RS-DDH+SOC predicts that ordered In0.5Ga0.5I3 (#5) (on the lattice of InGaAt6) has a calculated direct gap E_g,dir of 2.551 eV.
HSE03 gives AgGaSe2 (#166) a calculated direct gap E_g,dir of 0.996 eV. As measured, AgGaSe2 (I-42d) has a band gap of 1.8 eV (powder, optical band gap).
DD-RSH-CAM gives Ba2InO3Cl (P4/nmm) a calculated direct gap E_g,dir of 5.537 eV.
RS-DDH gives Sr5MgO6 (C2/m) (+2% biaxial strain in the (100) plane) a calculated direct gap E_g,dir of 5.765 eV.
HISS+SOC predicts that ZnIn2SnAs4 (#121) (on the lattice of ZnIn2SnP4) has a calculated direct gap E_g,dir of 1.270 eV.
DFT-PBEsol gives Au3VTe4 (#215) a calculated direct gap E_g,dir of 0.736 eV.
HSE12 predicts that AuAlS2 (P3m1) has a calculated direct gap E_g,dir of 2.777 eV.
DD-RSH-CAM gives Cd2Zn4S3Se3 (#156) (+0.5% biaxial strain in the (10-10) plane) a calculated direct gap E_g,dir of 2.166 eV.